DFT results

formula & space group & system & functional & remark & result & observed \\
\hline
Na8Cu3Mn2O10 & Cm & - & PBE+U & - & computed E$_{CBM}$ − E$_{VBM}$ over the mesh k-points only (may exceed the true E$_g$, taken as 0 if below 0.1 eV) 0.21 eV & - \\
MnFeAs & P4/nmm & -1.5% uniaxial strain along [110] & PET-OMat-S (machine-learned potential) & - & E(ε) − E(0) 1.440 meV per atom; axial stress under uniaxial loading (tensile positive) -2.324 GPa & - \\
Zn$_4$HfSiO$_8$ & I$\bar{4}$ & - & DFT (PBEsol) & - & calculated density 5.722 g cm⁻³; average nearest-neighbor distance 1.830 Å; lattice constant a 7.144 Å; c 6.780 Å; mean Hf-site bond distance (CN = 4) 1.936 Å & - \\
RbCdF3 & Pm-3m & -1.5% biaxial strain in the (110) plane & WC & doubtful & direction-averaged hole mass m$_h$ (harmonic mean) 0.931 m0 & - \\
2H-CuInO$_2$ & - & -3% equibiaxial strain in (0001) & PET-OMAD-S (machine-learned potential) & - & E(ε) − E(0) 15.29 meV per atom; mean biaxial stress (tension positive) -6.151 GPa & - \\
LaLuO$_2$S & P3m1 & -0.75% equibiaxial strain in (0001) & SevenNet-l3i5 (machine-learned potential) & - & lowest Γ-point phonon frequency excluding acoustic modes (imaginary reported as negative) 41.51 cm⁻¹ & - \\
MgSnZn2O4 & P-42m & at 8 GPa & DFT (PBE) & - & computed bandgap 0.72 eV & - \\
LiAg$_2$Ge & Fm$\bar{3}$m & - & DFT (PBEsol) & - & mean atomic volume 15.7 Å³ per atom & volume 15.82 Å³/atom (diffraction) \\
α-cadmium(II) sulfate & - & +3% equibiaxial strain in (100) & r2SCAN meta-GGA & - & electron effective mass m* 0.45 m0 & - \\
HfSiO$_4$ & P2 & - & SevenNet-l3i5+D3(BJ) (machine-learned potential) & - & G$_H$ 13.66 GPa; polycrystalline Young's modulus (Hill) 36.31 GPa; ν$_H$ 0.329; longitudinal acoustic velocity (polycrystalline average) 3.304 km s⁻¹; speed of sound (shear waves, polycrystal) 1.668 km s⁻¹; elastic Debye temperature θ$_D$ 224.5 K & HfSiO4 (I41/amd): Young's modulus 297 GPa (powder, nanoindentation) \\
AlPN$_2$ & - & 2D form, under an in-plane biaxial strain of +1.6% & DFT (PBE) & - & E(ε) − E(0) 8.262 meV per atom; average in-plane stress σ$_{2D}$ (+ tensile, − compressive) 4.576 N/m & - \\
Li4PH & I41/a & - & DFT (PBEsol) & - & elastic constant C$_{13}$ 18.59 GPa; elastic constant C$_{33}$ 78.08 GPa; elastic constant C$_{44}$ 22.75 GPa; ν$_H$ 0.300; longitudinal acoustic velocity (polycrystalline average) 6.460 km s⁻¹; speed of sound (shear waves, polycrystal) 3.452 km s⁻¹ & - \\
InGaAlAs$_3$ & P3m1 & - & GFN1-xTB (tight binding) & - & mean atomic volume 23.8 Å³ per atom & - \\
Co & Fm-3m & - & DFT (PBEsol) & - & mean atomic volume 10.4 Å³ per atom & volume 11.17 Å³/atom (diffraction) \\
Cu2ZnTiS4 & I-4 & - & PBE0 & - & computed bandgap 2.53 eV & - \\
Pd$_3$NiGe$_4$ & Pm & - & PET-OMat-S (machine-learned potential) & - & formation enthalpy -0.39 eV atom⁻¹ & - \\
CrB-type CaSi & Cmcm & -3% uniaxial strain along [010], other dimensions held & r2SCAN meta-GGA & - & density of states N(E) averaged over approximately E$_F$ ± 0.2 eV 0.346 states/eV per atom; Fermi velocity averaged over the Fermi surface 3.778 10⁵ m/s & - \\
LaYAl$_2$O$_6$ & Imm2 & - & DFT (PBEsol) & doubtful & direction-averaged hole mass m$_h$ (harmonic mean) 1.031 m0 & - \\
monoclinic BaBiO$_3$ & C2/m & +1.5% equibiaxial strain in (001) & r2SCAN meta-GGA & - & longest center-to-vertex distance in the Bi coordination polyhedron 2.319 Å; strain along the (001) plane normal -1.363 % & - \\
GeSi$_3$C$_3$Sn & P3m1 & under 3 GPa & rev-vdW-DF2 & - & mean atomic volume 13.9 Å³ per atom & - \\
SeO$_2$ & Pmc2$_1$ & +2% equibiaxial strain in (001) & PET-OMAD-S+D3(BJ) (machine-learned potential) & - & E(ε) − E(0) 2.771 meV per atom; mean biaxial stress (tension positive) 1.620 GPa & - \\
NbMoS3Se & P3m1 & at 1 GPa & GFN1-xTB (tight binding) & doubtful: it relaxed to a cell whose proportions differ from the given one's by over 8% & density of states N(E) averaged over approximately E$_F$ ± 0.2 eV 0.746 states/eV per atom & - \\
InGa$_4$AlAs$_6$ & P3m1 & -1.5% [0001] uniaxial strain, lateral dimensions fixed & DFT (PBEsol) & doubtful: the gap is so narrow that the bands may be inverted & direction-averaged hole mass m$_h$ (harmonic mean) 0.111 m0 & - \\
TaTiRu$_2$Co$_2$ & Imm2 & -1.5% equibiaxial strain in (010) & rev-vdW-DF2 & - & density of states N(E) averaged over approximately E$_F$ ± 0.2 eV 1.234 states/eV per atom; E(ε) − E(0) 7.779 meV per atom; mean biaxial stress (tension positive) -6.112 GPa & - \\
ordered PtGe$_{0.5}$Si$_{0.5}$ & Pmc2$_1$ & - & PET-OMat-S (machine-learned potential) & - & mean atomic volume 16.1 Å³ per atom & - \\
BeO & Fm-3m & - & PET-OMAD-S (machine-learned potential) & - & relative energy vs. the wurtzite polymorph 427.0 meV per atom & - \\
Zn2SeTe & P-4m2 & -1% uniaxial strain along [110] & PBEsol+D3(BJ)+SOC & - & computed bandgap 0.50 eV & unstrained ZnSe0.5Te0.5 (alloy, F-43m): band gap 2.3 eV \\
PbGeC$_2$ & P$\bar{4}$m2 & -2% uniaxial strain parallel to [110] & HSE06@PBE & - & computed bandgap 1.10 eV & - \\
GeCS4 & I-4 & on the lattice of GeSiS4 & r2SCAN meta-GGA & - & computed minimum vertical band gap 2.360 eV & - \\
ordered Na$_{0.5}$Li$_{0.5}$CuO & Immm & - & r2SCAN meta-GGA & - & formation enthalpy -1.16 eV atom⁻¹ & - \\
ordered PbS$_{0.125}$Se$_{0.5}$Te$_{0.375}$ & Pm & - & r2SCAN+rVV10 & - & mean Pb-site bond distance (CN = 3) 3.041 Å & - \\
CoNiGeSi & P21 & -0.5% biaxial strain in the (100) plane & MS2 & - & density of states at the Fermi level 0.460 states/eV per atom & - \\